First-principles data

Crystal & Symmetry & Case & Functional & Remark & Average volume per atom [Å3/atom] & measured \\
\hline
Au4Cu3 intermetallic & I4/mmm & - & HISS & doubtful: it relaxed to a cell whose proportions differ from the given one's by over 8% & 15 & - \\
TmCd3 & Pm-3m & - & SevenNet-l3i5 (machine-learned potential) & - & 24 & TmCd3 (Cmcm): volume 22.60 Å³/atom (diffraction) \\
post-perovskite magnesium metagermanate & - & - & PBEsol & - & 9 & MgGeO3 (C2/c): volume 10.88 Å³/atom (293 K, diffraction) \\
Mo2W2P5As3 & Cm & - & PBEsol & - & 15 & - \\
LuSe2 & Pmmn & -1.5% uniaxial strain along [100] & PET-OMat-S (machine-learned potential) & - & 22 & - \\
Ba2UPbO6 (barium uranium lead oxide) & Fm-3m & - & MACE-MPA-0+D3(BJ) (machine-learned potential) & - & 18 & - \\
YNi2Ge2 (yttrium nickel germanide) & I4/mmm & - & PET-OMat-S (machine-learned potential) & - & 16 & - \\
TiVO4 & I41md & +1% uniaxial strain along [100] & MACE-MPA-0 (machine-learned potential) & - & 11 & - \\
Sc4P2Se3 & C2/m & - & BEEF-vdW & - & 23 & - \\
gold & Cmcm & - & PBEsol+SOC & - & 17 & Au (Fm-3m): volume 16.88 Å³/atom (293 K, diffraction) \\
Sr2BiI (strontium bismuth iodide) & P4/mmm & - & TM & - & 38 & - \\
α-carbon monoxide & - & - & r²SCAN+rVV10 & - & 19 & - \\